First-principles data

Compound & Symmetry & Case & experiment & Theory & Result \\
\hline
Ta2NbV3N6 & P-6 & +2% biaxial strain in the (0001) plane & - & r²SCAN & cell length a 5.170 Å; unit-cell edge length c 5.614 Å; ρ_calc 8.840 g/cm3; nearest-neighbor distance averaged over all atoms 2.008 Å; distance from tantalum to the closest atom in its first coordination shell 2.148 Å; d_max from Ta to its first coordination shell 2.150 Å \\
GeSnBr2I2 & R3m, no. 160 & under uniaxial strain of -2.4% in the [1-100] direction & - & rev-vdW-DF2 & cell length a 4.186 Å; unit-cell edge length c 40.20 Å; ρ_calc 4.866 g/cm3; nearest-neighbor distance averaged over all atoms 2.977 Å; distance from iodine to the closest atom in its first coordination shell 3.013 Å; d_max from I to its first coordination shell 3.164 Å \\
TaWCN & Pmm2, no. 25 & - & - & GGA-PBEsol & cell length a 2.848 Å; cell parameter along the b axis 2.921 Å; unit-cell edge length c 5.052 Å; ρ_calc 15.44 g/cm3; nearest-neighbor distance averaged over all atoms 2.202 Å; distance from tantalum to the closest atom in its first coordination shell 2.209 Å \\
NdFeNi4 & P-6m2 & at 12 GPa & - & GGA-PBEsol & cell length a 4.743 Å; unit-cell edge length c 3.850 Å; ρ_calc 9.627 g/cm3; nearest-neighbor distance averaged over all atoms 2.425 Å; distance from nickel to the closest atom in its first coordination shell 2.362 Å; d_max from Ni to its first coordination shell 2.373 Å \\
NaLaAsI & P4/mmm, no. 123 & - & - & GGA-PBE & cell length a 4.360 Å; unit-cell edge length c 6.657 Å; ρ_calc 4.772 g/cm3; nearest-neighbor distance averaged over all atoms 3.083 Å \\
Mg3InGaO6 & R3m, no. 160 & under uniaxial strain of -1.5% in the [0001] direction & - & GGA-PBEsol & cell length a 3.342 Å; unit-cell edge length c 40.03 Å; ρ_calc 4.548 g/cm3; nearest-neighbor distance averaged over all atoms 1.961 Å; distance from oxygen to the closest atom in its first coordination shell 1.910 Å; d_max from O to its first coordination shell 2.194 Å \\
Ge2Bi2Te5 & Cm, no. 8 & - & Ge2Bi2Te5 (trigonal, P-3m1): density 7.28 g/cm³ (87 K, calculated from lattice parameters) & GGA-PBE & cell length a 13.84 Å; cell parameter along the b axis 6.213 Å; unit-cell edge length c 9.754 Å; ρ_calc 6.572 g/cm3; nearest-neighbor distance averaged over all atoms 2.883 Å; angle between the a and c axes of the conventional cell 133.7 deg \\
ZrO2 & Pca21 & - & a = 5.26, b = 5.068, c = 5.077 Å (diffraction, on the paper's own axes); ZrO2 (phase not stated): density 5.68 g/cm³ (powder, 298 K) & GGA-PBEsol & cell length a 5.258 Å; cell parameter along the b axis 5.054 Å; unit-cell edge length c 5.073 Å; ρ_calc 6.070 g/cm3; nearest-neighbor distance averaged over all atoms 2.068 Å \\
HfVN2F2 & Pm, no. 6 & - & - & GGA-PBEsol & cell length a 4.774 Å; cell parameter along the b axis 3.179 Å; unit-cell edge length c 4.810 Å; ρ_calc 6.721 g/cm3; nearest-neighbor distance averaged over all atoms 1.971 Å; angle between the a and c axes of the conventional cell 90.27 deg \\
SrPbHfTiO6 & Pmmm & +1.5% biaxial strain in the (001) plane & - & GGA-PBEsol & cell length a 4.091 Å; cell parameter along the b axis 5.720 Å; unit-cell edge length c 5.603 Å; ρ_calc 7.816 g/cm3; nearest-neighbor distance averaged over all atoms 2.148 Å; distance from titanium to the closest atom in its first coordination shell 1.948 Å \\
HfTiGe2Si2 & C2, no. 5 & - & - & GGA-PBE & cell length a 5.055 Å; cell parameter along the b axis 8.639 Å; unit-cell edge length c 5.108 Å; ρ_calc 7.326 g/cm3; nearest-neighbor distance averaged over all atoms 2.643 Å; angle between the a and c axes of the conventional cell 119.6 deg \\
yttria & P42/mcm, no. 132 & - & Y2O3 (bixbyite, Ia-3): density 5.04 g/cm³ & r²SCAN & cell length a 5.346 Å; unit-cell edge length c 5.582 Å; ρ_calc 4.701 g/cm3; nearest-neighbor distance averaged over all atoms 2.240 Å \\
Ta5Nb & P2/m & +1.5% biaxial strain in the (001) plane & - & r²SCAN & cell length a 2.908 Å; cell parameter along the b axis 4.748 Å; unit-cell edge length c 7.971 Å; ρ_calc 15.05 g/cm3; nearest-neighbor distance averaged over all atoms 2.815 Å; distance from niobium to the closest atom in its first coordination shell 2.816 Å \\
Pb2ZrTiO6 & Pmm2 & - & - & GGA-PBE & cell length a 4.034 Å; cell parameter along the b axis 7.987 Å; unit-cell edge length c 4.451 Å; ρ_calc 7.520 g/cm3; nearest-neighbor distance averaged over all atoms 2.044 Å; distance from zirconium to the closest atom in its first coordination shell 1.958 Å \\
CdSnO2 & P4mm, no. 99 & at a pressure of 0.5 GPa & - & PBE+D3(BJ) & cell length a 3.925 Å; unit-cell edge length c 4.300 Å; ρ_calc 6.595 g/cm3; nearest-neighbor distance averaged over all atoms 2.203 Å; distance from oxygen to the closest atom in its first coordination shell 2.194 Å; d_max from O to its first coordination shell 2.231 Å \\
W3MoTe8 & Pm, no. 6 & at a pressure of 4 GPa & - & PBE+D3(BJ) & cell length a 6.224 Å; cell parameter along the b axis 3.446 Å; unit-cell edge length c 12.90 Å; ρ_calc 10.01 g/cm3; nearest-neighbor distance averaged over all atoms 2.720 Å; distance from tungsten to the closest atom in its first coordination shell 2.695 Å \\